DFT results

formula & space group & lab value & theory & remark & result \\
\hline
Bi2MnSnS6 & C2/m & - & r2SCAN+rVV10 & - & maximum local magnetic moment 4.33 Bohr magnetons; volume magnetization μ$_{0M}$ 0.00 T; energy of the lowest non-ferromagnetic order relative to the ferromagnetic state -14 meV per magnetic atom \\
Sr2Fe3O6Se & I-42m & - & HSE06 & - & maximum local magnetic moment 3.72 Bohr magnetons; volume magnetization μ$_{0M}$ 0.00 T; energy of the lowest non-ferromagnetic order relative to the ferromagnetic state -313 meV per magnetic atom \\
tetragonal Co$_3$Si$_5$ & I4/m & - & r2SCAN & the magnetic order is undecided & maximum local magnetic moment 0.49 Bohr magnetons; volume magnetization μ$_{0M}$ 0.04 T; magnitude of the spin polarisation P at the Fermi energy 1 %; energy of the lowest non-ferromagnetic order relative to the ferromagnetic state 1 meV per magnetic atom \\
orthorhombic Rb$_2$CuS$_2$ & Immm & - & r2SCANh & - & maximum local magnetic moment 0.40 Bohr magnetons; volume magnetization μ$_{0M}$ 0.00 T; energy of the lowest non-ferromagnetic order relative to the ferromagnetic state -25 meV per magnetic atom \\
monoclinic MnMoO$_4$ (manganese(II) molybdate) & Cc & - & r2SCAN+U & - & maximum local magnetic moment 4.07 Bohr magnetons; volume magnetization μ$_{0M}$ 0.00 T; energy of the lowest non-ferromagnetic order relative to the ferromagnetic state -9.3 meV per magnetic atom \\
rhombohedral MgCoS$_2$ & R3m & - & r2SCAN & - & maximum local magnetic moment 2.35 Bohr magnetons; volume magnetization μ$_{0M}$ 0.00 T; energy of the lowest non-ferromagnetic order relative to the ferromagnetic state -81.2 meV per magnetic atom \\
tetragonal HfFeCu$_2$ & P-4m2 & - & r2SCAN & the magnetic order is undecided & maximum local magnetic moment 2.41 Bohr magnetons; volume magnetization μ$_{0M}$ 0.36 T; magnitude of the spin polarisation P at the Fermi energy 0.00 %; energy of the lowest non-ferromagnetic order relative to the ferromagnetic state 0.0 meV per magnetic atom \\
AuRuF7 & P21/c & - & HSE06+D3 & - & maximum local magnetic moment 1.59 Bohr magnetons; volume magnetization μ$_{0M}$ 0.00 T; energy of the lowest non-ferromagnetic order relative to the ferromagnetic state -9 meV per magnetic atom \\
monoclinic Ba$_4$CoFeN$_4$ & P2$_1$/m & - & HSE06 & the magnetic order is undecided & maximum local magnetic moment 1.82 Bohr magnetons; volume magnetization μ$_{0M}$ 0.00 T \\
rhombohedral AlMo$_3$O$_6$ & R32 & - & r2SCAN & the magnetic order is undecided & maximum local magnetic moment 0.46 Bohr magnetons; volume magnetization μ$_{0M}$ 0.00 T; magnitude of the spin polarisation P at the Fermi energy 6 %; energy of the lowest non-ferromagnetic order relative to the ferromagnetic state -3 meV per magnetic atom \\
monoclinic CaCdVO$_3$Te & P2$_1$ & - & r2SCAN & the magnetic order is undecided & maximum local magnetic moment 0.74 Bohr magnetons; volume magnetization μ$_{0M}$ 0.08 T; energy of the lowest non-ferromagnetic order relative to the ferromagnetic state 0.0 meV per magnetic atom \\
tetragonal NbV$_7$O$_8$ & I-42m & - & HSE06 & - & maximum local magnetic moment 2.14 Bohr magnetons; volume magnetization μ$_{0M}$ 0.00 T \\
cubic Cu$_2$IrO$_4$ & Fd-3m & - & r2SCAN & - & maximum local magnetic moment 0.33 Bohr magnetons; volume magnetization μ$_{0M}$ 0.12 T; magnitude of the spin polarisation P at the Fermi energy 53 %; energy of the lowest non-ferromagnetic order relative to the ferromagnetic state 10 meV per magnetic atom \\
cubic Mn (manganese metal) & I-43m & ordered moment = 1.7 μB (for Mn) & r2SCAN & - & maximum local magnetic moment 3.93 Bohr magnetons; volume magnetization μ$_{0M}$ 0.30 T; magnitude of the spin polarisation P at the Fermi energy 14 % \\
Sc2MnAlB2 & Cm & - & r2SCAN & - & maximum local magnetic moment 3.91 Bohr magnetons; volume magnetization μ$_{0M}$ 0.00 T; magnitude of the spin polarisation P at the Fermi energy 0.00 %; energy of the lowest non-ferromagnetic order relative to the ferromagnetic state -27 meV per magnetic atom \\
monoclinic Cu$_3$Zn$_2$O$_5$ & P2/m & - & r2SCAN & the magnetic order is undecided & maximum local magnetic moment 0.60 Bohr magnetons; volume magnetization μ$_{0M}$ 0.11 T; energy of the lowest non-ferromagnetic order relative to the ferromagnetic state -45 meV per magnetic atom \\
TaMoCrC & P4/nmm & - & r2SCAN & - & maximum local magnetic moment 2.92 Bohr magnetons \\
tetragonal LiCo$_2$Al & I4/mmm & - & r2SCAN & - & maximum local magnetic moment 1.39 Bohr magnetons; volume magnetization μ$_{0M}$ 0.63 T; magnitude of the spin polarisation P at the Fermi energy 0.00 % \\
RuCrFe$_2$O$_6$ & R3 & - & r2SCAN+U & - & maximum local magnetic moment 3.87 Bohr magnetons; volume magnetization μ$_{0M}$ 0.23 T; energy of the lowest non-ferromagnetic order relative to the ferromagnetic state -88 meV per magnetic atom \\
rhombohedral K$_2$AlSiB$_6$ & R3m & - & r2SCAN & - & maximum local magnetic moment 0.11 Bohr magnetons \\
Pu5AgHg2 & Cmcm & - & r2SCAN & - & maximum local magnetic moment 5.52 Bohr magnetons; volume magnetization μ$_{0M}$ 1.69 T; magnitude of the spin polarisation P at the Fermi energy 55 %; energy of the lowest non-ferromagnetic order relative to the ferromagnetic state 11 meV per magnetic atom \\
hexagonal Ti$_2$Mn$_3$Al & P6$_3$/mmc & - & r2SCAN & - & maximum local magnetic moment 2.86 Bohr magnetons; volume magnetization μ$_{0M}$ 0.00 T; magnitude of the spin polarisation P at the Fermi energy 0.00 %; energy of the lowest non-ferromagnetic order relative to the ferromagnetic state -181 meV per magnetic atom \\
Sr2MoOS3 & Cmcm & - & r2SCAN & - & maximum local magnetic moment 0.83 Bohr magnetons; volume magnetization μ$_{0M}$ 0.00 T; energy of the lowest non-ferromagnetic order relative to the ferromagnetic state -81.7 meV per magnetic atom \\
orthorhombic Co$_3$Ni$_4$Pt & Amm2 & - & r2SCAN & - & maximum local magnetic moment 2.11 Bohr magnetons; volume magnetization μ$_{0M}$ 1.21 T; magnitude of the spin polarisation P at the Fermi energy 66 %; energy of the lowest non-ferromagnetic order relative to the ferromagnetic state 91 meV per magnetic atom \\